* NiAs-type PtBi: r²SCAN, for the best-conducting or the mean polarisation energy of the lowest plasmon for the best-conducting or the mean polarisation 13.27 eV
* Ba3N4 (barium nitride) [C2, no. 5]: r2SCAN meta-GGA volume 25.2 Å³ per atom
* SrAg2Sn2 intermetallic [I4/mmm, no. 139]: r2SCAN meta-GGA net magnetic moment 0.00 μB per atom
* YCuOSe [P4/nmm, no. 129]: HSE06+D3 net magnetic moment 0.00 μB per atom
* ZrOsTe (zirconium osmium telluride) [F-43m, no. 216]: r2SCAN meta-GGA formation energy -0.55 eV per atom
* Li2NiP [P63/mmc]: DFT (PBE) calculated band gap 0.00 eV
* GaPO4 [C222_1, no. 20]: r2SCAN meta-GGA electronic permittivity 2.46, lowest optical vibration 65 cm⁻¹, highest vibration at Γ, with the longitudinal shift 1209 cm⁻¹, polar coupling factor 1/ε∞ − 1/ε0 0.195 [measured: GaPO4 (P3121): electronic permittivity = 2.57 (optical)]
* Ni4Be3Si3 (nickel beryllium silicide) [P3m1, no. 156]: phonons alone in r²SCAN, at 300 K mean free path of electrons at 300 K in r2SCAN 19.0 nm
* Si5H4 [Imm2, no. 44]: HSE06 hybrid DFT calculated band gap 2.54 eV
* Ni3In2Ga intermetallic [P-6m2, no. 187]: r2SCAN meta-GGA formation energy -0.27 eV per atom
* InNb6S8 (indium niobium sulfide) [P-3, no. 147]: r²SCAN+rVV10 formation energy -1.25 eV per atom
* ScTi3CN3 [Pm-3m, no. 221]: r2SCAN meta-GGA density 5.02 g/cm³, energy above competing phases 19 meV/atom, cohesive energy 6.78 eV/atom, states at Fermi level 0.31 per eV per atom
* NaTlO (sodium thallium oxide) [P2_1/m, no. 11]: DD-r²SCANH with spin-orbit coupling excess of the least direct gap over the band gap by DD-r2SCANH 0.94 eV
* cinnabar-type HgSe [P3221]: r²SCAN+rVV10 mean electron effective mass 0.49 electron masses [measured: HgSe (zinc blende, F-43m): electron mass = 0.03 m_e]
* NaInSi2O6 clinopyroxene: r²SCAN+rVV10 volume 11.5 Å³ per atom [measured: volume = 11.59 Å³/atom (diffraction)]
* YScC (yttrium scandium carbide) [R3m, no. 160]: r2SCAN meta-GGA net magnetic moment 0.07 μB per atom
* Ba2AgPS [P6_3/mmc, no. 194], gap: HSE06, wavelength: 589, thickness: 500: r2SCAN meta-GGA calculated Kane energy of the transition across the least direct gap 6.89 eV
* Tl2SnP2S6 [P-3]: r2SCAN meta-GGA density-of-states mass of the electrons 0.45 mₑ, electron mass in the lightest direction 0.38 mₑ, electron mass in the heaviest direction 0.51 mₑ, electrons' distance to the next band at their edge 1.61 eV, density-of-states mass of the holes 2.45 mₑ, hole mass in the lightest direction 0.39 mₑ
* Ba2BiSbAs [Imm2, no. 44]: r²SCAN+rVV10 net magnetic moment 0.00 μB per atom
* BaRh3Zn2 intermetallic [P6/mmm, no. 191]: r2SCAN meta-GGA density 8.83 g/cm³, cohesive energy 3.90 eV/atom, states at Fermi level 0.72 per eV per atom
* FeH (iron hydride) [F-43m, no. 216]: r2SCAN meta-GGA largest atomic moment 2.38 μB, magnetisation 2.04 T, size of the spin polarisation at Fermi level 56 %, lead of parallel spins over the best other order 63 meV per magnetic atom [measured: FeH (P63/mmc): ordered moment = 2.2 μB (powder, for Fe); FeH (ε' (double hcp), P63/mmc): saturation moment per atom = 1.1 μB (0 K, approximate, x about 1)]
* BaMg3In intermetallic [I4mm, no. 107]: r2SCAN meta-GGA net magnetic moment 0.00 μB per atom
* PbHg2SeS2 [C2, no. 5]: HSE06+D3 net magnetic moment 0.00 μB per atom
* Na2ThSb2 (sodium thorium antimonide) [P-3m1, no. 164]: r²SCAN+rVV10 calculated least direct gap 1.44 eV
* SrRh3B2 (strontium rhodium boride) [P6/mmm, no. 191]: r2SCAN meta-GGA formation energy -0.61 eV per atom
* zinc-blende GaN [F-43m], temperature: 300, bands: hse06, carriers: electrons, doping: 19: AMSET (r²SCAN's bands fitted to HSE06's, with spin-orbit coupling) Seebeck coefficient with 10¹⁹ electrons per cm³ at 300 K by AMSET -107 μV/K, peak power factor with electrons at 300 K by AMSET 7.1 μW/(cm K²), peak figure of merit with electrons at 300 K for an assumed lattice 0.20
* Ga8S9 (gallium sulfide) [P-3m1, no. 164]: r2SCAN meta-GGA formation energy -0.77 eV per atom
* LiNi2Sn3 intermetallic [P-6m2, no. 187]: DFT (PBEsol) formation energy -0.28 eV per atom
* B2 ScPt: r2SCAN meta-GGA least plasma energy over polarisations 7.44 eV, share of sunlight that a flat surface absorbs 34 %, plasmonic quality −ε1/ε2 at 633 nm 0.98, reflectance at 633 nm 64 %, transmittance of daylight through a film 10 nm thick 57 %, contrast of the reflectance between polarisations at 633 nm 0 points
* Hg(SCN)2 [C2/m, no. 12]: derived from perturbation theory for the dielectric response (r²SCAN) birefringence within the layers 0.634
* Hg3OI [C2/m, no. 12]: r²SCAN+rVV10 net magnetic moment 0.00 μB per atom
* AlSbO3 [R-3, no. 148]: r²SCAN+rVV10 density 4.71 g/cm³, energy above competing phases 1 meV/atom, cohesive energy 5.43 eV/atom